Simulation summary

Task: estimate the DFT-PBEsol result for Au₃Ni in P4/mmm, #123.
Answer: volume per atom 15.3 Å^3/atom

Task: estimate the DFT-r2SCAN result for CaCdF₄ in I4₁/amd, #141.
Answer: volume per atom 13.2 Å^3/atom

Task: estimate the DFT-PBEsol result for AuCoP in P4/nmm.
Answer: volume per atom 13.5 Å^3/atom

Q: What does MS1 give for tin disulfide in Pnnm, #58?
A: The volume per atom is 27.0 Å^3/atom.

Q: What does PET-MAD-S 1.6+D3(BJ) (machine-learned potential) give for PtS₆SnTi in R3, #146 (P = 8 GPa)?
A: The volume per atom is 17.8 Å^3/atom.

Q: What does DFT-HSE06 give for Ge₂H₃LiO₅ in P1, #1?
A: The volume per atom is 12.7 Å^3/atom.

Task: estimate the DFT-HSE06 result for Al₃In₂P₄Sb in R3m, #160.
Answer: volume per atom 24.2 Å^3/atom

Task: estimate the r2SCAN+D3(BJ) result for SiTiZr in P4/nmm, #129.
Answer: volume per atom 17.3 Å^3/atom

Q: What does WC give for AuGa in I4₁/amd, #141?
A: The volume per atom is 17.2 Å^3/atom.
As measured, AuGa (Pnma) has a volume of 17.14 Å³/atom (diffraction).

Q: What does optB86b-vdW give for 3C-silver ((111)-plane biaxial strain: -1.5%)?
A: The volume per atom is 16.8 Å^3/atom.
Measurements on unstrained Ag (Fm-3m) find a volume of 16.87 Å³/atom (diffraction).

Q: What does PBEsol+D3 give for AgCu₂PS₄ in Pmn2₁, #31?
A: The volume per atom is 17.5 Å^3/atom.

Q: What does PBE0-1/3 give for CdCsI₆Y in P312, #149?
A: The volume per atom is 50.9 Å^3/atom.

Task: estimate the DFT-PBEsol result for GeLi₂Te₃ in Imm2, #44.
Answer: volume per atom 29.5 Å^3/atom

Q: What does DFT-r2SCAN give for Cd₄S₄TeZn in I4̄m2, #119?
A: The volume per atom is 25.8 Å^3/atom.

Task: estimate the WC result for AsAuTe₄ in C2/m, #12 (-0.75% uniaxial strain parallel to [100]).
Answer: volume per atom 26.8 Å^3/atom

Q: What does DFT-HSE06 give for TiPtHg in P4/nmm?
A: The volume per atom is 17.8 Å^3/atom.

Task: estimate the r2SCAN+SOC result for C₃Ti₂V in Immm, #71.
Answer: volume per atom 9.7 Å^3/atom

Q: What does rVV10+SOC give for Hg₂Mg₂STe₃ in Pmm2, #25?
A: The volume per atom is 32.6 Å^3/atom.

Task: estimate the DFT-HSE06 result for BiSTeTl in R3m, #160.
Answer: volume per atom 31.5 Å^3/atom

Task: estimate the HISS result for Ag₂PbS₄Sr in I4̄2m, #121 (remark: doubtful: the cells may differ in a second way, such as a distortion that only some of them made, so their differences needn't come from the stated change).
Answer: volume per atom 23.5 Å^3/atom

Task: estimate the DFT-PBEsol result for rock-salt LaSe in Fm-3m.
Answer: volume per atom 27.3 Å^3/atom
In the lab, it shows a volume of 27.82 Å³/atom (diffraction).

Task: estimate the MACE-MPA-0+D3(BJ) (machine-learned potential) result for Lu2Sc2S3O4 in Amm2.
Answer: volume per atom 14.8 Å^3/atom

Task: estimate the PBEsol+D3(BJ) result for cesium hexafluoroaurate in R3̄m, #166 ((0001)-plane biaxial strain: +0.5%).
Answer: volume per atom 17.9 Å^3/atom

Task: estimate the DFT (LDA) result for Cu₂STe in I4̄2d, #122 (remark: doubtful: it relaxed to a cell whose proportions differ from the given one's by over 8%).
Answer: volume per atom 19.7 Å^3/atom

Task: estimate the DFT-r2SCAN result for HfO₈Sn₃ in P2/m, #10.
Answer: volume per atom 12.2 Å^3/atom

Q: What does DFT-PBEsol give for CrMo₂Si in Ama2, #40?
A: The volume per atom is 13.4 Å^3/atom.

Q: What does MACE-MPA-0 (machine-learned potential) give for AlBaPtSn₂ in Imm2, #44?
A: The volume per atom is 25.9 Å^3/atom.

Q: What does WC give for AgAuNa₂Se₂ in P6̄m2, #187?
A: The volume per atom is 22.5 Å^3/atom.

Task: estimate the DFT (LDA) result for IrB in P-6m2.
Answer: volume per atom 10.5 Å^3/atom

Task: estimate the OFR2 result for PtW in Amm2, #38.
Answer: volume per atom 15.2 Å^3/atom

Q: What does PET-OMAD-S (machine-learned potential) give for tetragonal platinum(II) oxide?
A: The volume per atom is 12.7 Å^3/atom.
In experiments on PtO (P42/mmc), the volume is 12.34 Å³/atom (diffraction).

Task: estimate the PET-OMAD-S (machine-learned potential) result for BGa₄P₄Sb in R3m, #160 (P = 9 GPa).
Answer: volume per atom 17.9 Å^3/atom